ZrSiC$_{2}$ [P3m1, #156] was studied in MACE-MPA-0+D3(BJ) (machine-learned potential) (remark: without LO-TO splitting), where its highest zone-center phonon equals 722 cm-1.

SnSi$_{5}$C$_{6}$ [P3m1, #156] was studied in DFT-PBE, where its lattice constant a equals 3.179 Å, its lattice constant c equals 15.66 Å, its density equals 4.012 g/cm³ and its mean distance to the nearest neighbour equals 1.904 Å.

Within DFT-PBE, CdSn$_{2}$SeTe$_{2}$ [P3m1, #156] (lattice parameters set to Sn$_{2}$GeSeTe$_{2}$ values) (remark: doubtful) is found to have a density of states within about 0.2 eV of the Fermi level of 0.071 states/eV per atom.

TaTiBa$_{2}$O$_{6}$ [P4/mmm, #123] was studied in DFT-PBE, where its density of states within about 0.2 eV of the Fermi level equals 0.216 states/eV per atom.

Within DFT-r2SCAN, Ti$_{2}$Cr$_{2}$AgCuS$_{8}$ [Imm2, #44] ([100] axis strained uniaxially by +1%) is found to have a magnetic moment of 0.43 μB/atom.

In$_{2}$AsSb [Pmm2, #25] was studied in DFT-PBEsol, where its density equals 7.203 g/cm³, its mean distance to the nearest neighbour equals 2.879 Å, its lattice constant a equals 5.506 Å, its lattice constant b equals 5.676 Å, its lattice constant c equals 3.145 Å and its mean distance from the In site to its first shell of neighbours equals 3.032 Å.

Cd [P6/mmm] was studied in DFT (LDA), where its density of states within about 0.2 eV of the Fermi level equals 0.367 states/eV per atom.

TaScBa$_{2}$O$_{6}$ [P4/mmm, #123] (+0.5% (110) biaxial strain) was studied in revPBE, where its theoretical band gap equals 1.17 eV. When unstrained TaScBa2O6 (Fm-3m) is measured, the band gap is 4.66 eV (powder, diffuse reflectance).